Calculated properties

1. YB6 in Pm-3m: r2SCAN meta-GGA cell volume per atom 9.8 Å3/atom
2. LuLi in Pm-3m: PBE+D3(BJ) density of states within about 0.2 eV of the Fermi energy 0.998 states/eV per atom, mean carrier speed at the Fermi energy 3.244 10⁵ m/s, free-carrier plasma energy averaged over all directions 3.820 eV, ρ0λ averaged over transport directions 13.25 10⁻¹⁶ Ω m²
3. B2NAs in P-4m2: r2SCAN meta-GGA cell volume per atom 9.6 Å3/atom
4. RhCuAl2 in P4/mmm: DFT (PBEsol) mass density 7.022 g/cm3, nearest-neighbor distance averaged over all atoms 2.566 Å, a-axis length 2.962 Å, cell parameter along the c axis 5.941 Å, average Cu-site bond length (8 nearest neighbors) 2.564 Å
5. Ca3Tl2Cd in P-3m1: PET-OMAD-S (machine-learned potential) bulk elastic modulus 35 GPa
6. B1 ZrN: DFT (PBEsol) 300 K electron mean free path 6.098 nm
7. rock-salt TiN, at a pressure of 7.5 GPa: r2SCAN meta-GGA cell volume per atom 9.3 Å3/atom [measured: TiN (Fm-3m) at ambient pressure: volume 9.49 Å³/atom (diffraction)]
8. spinel ZnGa2O4: DFT (PBEsol) (remark: without LO-TO splitting) highest-frequency Γ mode without LO–TO splitting 685 cm-1 [measured: highest zone-centre phonon 714 cm⁻¹ (Raman)]